Crystal & Case & Theory & Lattice thermal conductivity in its best direction at 300 K by the Boltzmann equation in r2SCAN [W/(m K)] & Mean lattice thermal conductivity with one isotope of each element at 300 K by the Boltzmann equation in r2SCAN [W/(m K)] & Share of the heat-carrying phonons' scattering that is by four-phonon collisions at 300 K by the Boltzmann equation in r2SCAN [%] & Free path beyond which half of the heat is carried at 300 K by the Boltzmann equation in r2SCAN [nm] & Lattice thermal conductivity along a at 300 K by the Boltzmann equation in r2SCAN [W/(m K)] & Lattice thermal conductivity along b at 300 K by the Boltzmann equation in r2SCAN [W/(m K)] & observed \\
\hline
emplectite BiCuS$_{2}$ & temperature: 300 & r²SCAN+rVV10 & 4.39 & 3.10 & 15.4 & 73.1 & 3.07 & 4.39 & thermal conductivity 0.5 W/(m K) (300 K) \\